Task: estimate the r2SCAN result for L12 FePd3.
Answer: shear modulus 73 GPa and Young's modulus 195 GPa

Q: What does G0W0 with the Bethe-Salpeter equation (from r²SCAN) give for K2ZrSiO5 [Pnma]?
A: The theoretical optical gap by G0W0 and the Bethe-Salpeter equation is 5.15 eV, the energy of the lowest direct exciton by G0W0 and the Bethe-Salpeter equation is 5.15 eV and the theoretical binding energy of the exciton that the optical gap counts is 1.33 eV.

Q: What does r2SCAN give for the rhodium vanadium oxide RhVO4 [Pnc2]?
A: The magnetic moment is 0.00 μB per atom.

Q: What does r²SCAN+rVV10 give for the barium mercury zinc telluride BaHg2ZnTe4 [I-42m]?
A: The volume is 32.4 Å³ per atom.

Q: What does r2SCAN give for Mn2O(SO4) [I41/amd]?
A: The theoretical band gap is 2.23 eV.

Q: What does r2SCAN give for the thallium strontium nickel oxide TlSr2NiO5 [P4/mmm]?
A: The formation energy is -1.89 eV per atom.

Q: What does r²SCAN+U give for Cs3NiO2(O2)2 [C2] (remark: the magnetic order is undecided)?
A: The magnetic moment is 0.30 μB per atom.

Q: What does BEEF-vdW give for BiMnO2(OH) [Cc]?
A: The formation energy is -1.22 eV per atom.

Q: What does r2SCAN give for the yttrium nickel gallium germanide Y6NiGaGe [Immm]?
A: The volume is 25.8 Å³ per atom.

In experiments on KInS2 (C2/c), the volume is 27.91 Å³/atom (diffraction).
Q: What does PBE give for TlSe-type KInS2 [I4/mcm]?
A: The volume is 26.8 Å³ per atom.

Q: What does r2SCAN give for Ni2CuZn [P4/mmm]?
A: The bulk modulus is 182 GPa.

Q: What does r2SCAN give for the molybdenum manganese silicide MoMnSi [Amm2]?
A: The formation energy is -0.23 eV per atom.